First-principles data

crystal & space group & method & volume per atom [Å^3/atom] & experiment \\
\hline
GaAl$_{2}$N$_{3}$ & Cm, #8 & r²SCANh & 11 & - \\
Ba$_{7}$Mo$_{4}$O$_{19}$ & C2/m, #12 & HSE06 & 15 & - \\
BaPdS$_{2}$ & Cmcm, #63 & HSE06+D3 & 24 & - \\
YSc$_{4}$Zr & Amm2, #38 & r²SCAN & 26 & - \\
Hf2Fe3Ir & P63/mmc & r²SCAN & 15 & - \\
Mg(N3)2 & Fddd & HSE06 & 20 & - \\
MgZn$_{9}$Al$_{2}$ & I4$_{1}$/amd, #141 & r²SCAN & 16 & - \\
Sr$_{2}$Rh$_{7}$P$_{6}$ & P$\bar{4}$2$_{1}$m, #113 & r²SCAN+rVV10 & 17 & volume 16.77 Å³/atom (diffraction) \\